Computed values

formula & symmetry & method & remark & result & lab value \\
\hline
ordered In$_{0.875}$Al$_{0.125}$P$_{0.75}$As$_{0.25}$ & Pm & DFT (LDA) & - & calculated density 4.906 g/cm³; mean distance to the closest neighbouring atom 2.486 Å; unit-cell edge length a 7.126 Å; length of lattice vector b 4.123 Å; unit-cell edge length c 13.65 Å; ∠(a, c) of the conventional cell 100.0 deg & - \\
B-vanadia & - & DFT (PBEsol) & - & calculated density 4.261 g/cm³; mean distance to the closest neighbouring atom 1.702 Å; unit-cell edge length a 11.88 Å; length of lattice vector b 4.642 Å; unit-cell edge length c 5.294 Å; ∠(a, c) of the conventional cell 103.7 deg & a = 11.972, b = 4.702, c = 5.325 Å (powder, X-ray diffraction, on the paper's own axes); V2O5 (Pmmn): density 3.32 g/cm³ (293 K) \\
MnNiO$_{2}$ & Fd-3m & DFT (PBE) & not the ground state & calculated density 5.972 g/cm³; mean distance to the closest neighbouring atom 2.156 Å; unit-cell edge length a 8.653 Å; Mn-site bond length averaged over the 6 nearest neighbours 2.179 Å & - \\
In$_{2}$PBr & P-6m2 & rev-vdW-DF2 & - & calculated density 3.937 g/cm³; mean distance to the closest neighbouring atom 2.729 Å; unit-cell edge length a 4.184 Å; unit-cell edge length c 18.95 Å; Br-site bond length averaged over the 3 nearest neighbours 2.969 Å & - \\